Task: estimate the r²SCAN result for hexagonal nickel(II) telluride.
Answer: formation enthalpy -0.15 eV atom⁻¹
In the lab, it shows a formation enthalpy of -38 kJ/mol, or -0.197 eV/atom (298 K).

Task: estimate the r²SCAN result for half-Heusler zirconium nickel tin (space group F-43m, #216).
Answer: formation enthalpy -0.75 eV atom⁻¹

Task: estimate the r²SCAN result for orthorhombic MnNiGe.
Answer: formation enthalpy -0.32 eV atom⁻¹

Task: estimate the r²SCAN result for lithium thiophosphate (Li3PS4) (space group I-42m, #121).
Answer: formation enthalpy -1.07 eV atom⁻¹

Q: What does HSE give for CTAS (Ca3Al3TaSi2O14) (space group P321, #150)?
A: The formation enthalpy is -3.15 eV atom⁻¹.

Q: What does r²SCAN give for MnP-type iron arsenide?
A: The formation enthalpy is -0.10 eV atom⁻¹.
Experimentally, FeAs (Pnma) has a formation enthalpy of -43.51 kJ/mol (westerveldite, 298.15 K).

Q: What does r²SCAN give for A15 Nb3Si (space group Pm-3n)?
A: The formation enthalpy is -0.41 eV atom⁻¹.

Q: What does r²SCANh give for Al2SnO5 (space group Cmcm, #63)?
A: The formation enthalpy is -2.69 eV atom⁻¹.

Q: What does r²SCAN give for Li5Ni3N3 (space group P-62m, #189)?
A: The formation enthalpy is -0.41 eV atom⁻¹.

Task: estimate the r²SCAN result for Nb4N5 (space group I4/m).
Answer: formation enthalpy -1.23 eV atom⁻¹

Task: estimate the r²SCAN result for CaCu5-type ThNi5.
Answer: formation enthalpy -0.36 eV atom⁻¹
In experiments on it, the formation enthalpy is -209 kJ/mol (give or take 0.02, by direct synthesis calorimetry).

Task: estimate the HSE result for matlockite-type BaIF (space group P4/nmm).
Answer: formation enthalpy -3.08 eV atom⁻¹

Q: What does r²SCAN+rVV10 give for La2SnAs (space group Cmcm, #63)?
A: The formation enthalpy is -1.37 eV atom⁻¹.

Task: estimate the r²SCAN+U result for Mg30ZnMnO32 (space group P4/mmm, #123).
Answer: formation enthalpy -2.96 eV atom⁻¹

Q: What does r²SCAN give for L21 Co2VGa?
A: The formation enthalpy is -0.32 eV atom⁻¹.
When it is measured, the formation enthalpy is -113 kJ/mol, or -0.294 eV per atom (at 298 K, by direct synthesis calorimetry).

Task: estimate the r²SCAN+D4 result for TiS5 (space group Cmcm, #63).
Answer: formation enthalpy -0.67 eV atom⁻¹